Calculated properties

In the lab, InP (F-43m) shows a density of 4.787 g/cm³ (300 K). In the lab, InP (P63mc) shows a = 4.142, c = 6.801 Å (nanostructure, X-ray diffraction). With DFT (PBE), we obtain for wurtzite InP in P6_3mc a lattice constant a of 4.206 Å, a lattice constant c of 6.901 Å, a density of 4.578 g/cm³, a mean distance to the nearest neighbour of 2.578 Å and a mean distance from In to its 4 nearest neighbours of 2.580 Å. Calculations on trigonal InGa2N3 in P3m1 with DFT (PBEsol) yield a lattice constant a of 3.290 Å, a lattice constant c of 8.130 Å, a density of 6.455 g/cm³, a mean distance to the nearest neighbour of 1.968 Å and a mean distance from Ga to its 4 nearest neighbours of 1.980 Å. With PBE+D3(BJ), we obtain for a sheet of BiSbTe3 (two layers, parallel, Te over Te) a lattice constant a of 4.280 Å, a mean distance to the nearest neighbour of 3.046 Å, a height between the outermost atoms of 18.71 Å and a spacing of the two layers' centres of 11.21 Å. With DFT (PBE), we obtain for cubic Mo2NbNi in Fm-3m a lattice constant a of 6.243 Å, a density of 9.377 g/cm³, a mean distance to the nearest neighbour of 2.703 Å and a mean distance from Ni to its 8 nearest neighbours of 2.703 Å. With PBE+D3(BJ), we obtain for a two-dimensional structure of BiSbS3 (bilayer, 180° twist, S on top of S) a lattice constant a of 3.932 Å, a mean distance to the nearest neighbour of 2.733 Å, a height between the outermost atoms of 16.65 Å and a spacing of the two layers' centres of 10.07 Å. Calculations on a two-dimensional structure of GeC (bilayer, parallel stacking, C above a hollow site) with rev-vdW-DF2 yield a lattice constant a of 3.232 Å, a mean distance to the nearest neighbour of 1.866 Å, a height between the outermost atoms of 3.545 Å and a spacing of the two layers' centres of 3.539 Å. Calculations on a sheet of SnS2 (two layers, turned 180°, S over S) with PBE+D3(BJ) yield a lattice constant a of 3.654 Å, a mean distance to the nearest neighbour of 2.579 Å, a height between the outermost atoms of 9.583 Å and a spacing of the two layers' centres of 6.614 Å. Calculations on tetragonal NiCo2Fe in P4/mmm with DFT (PBEsol) yield a lattice constant a of 3.474 Å, a lattice constant c of 3.504 Å, a density of 9.126 g/cm³, a mean distance to the nearest neighbour of 2.456 Å and a mean distance from Ni to its 12 nearest neighbours of 2.464 Å.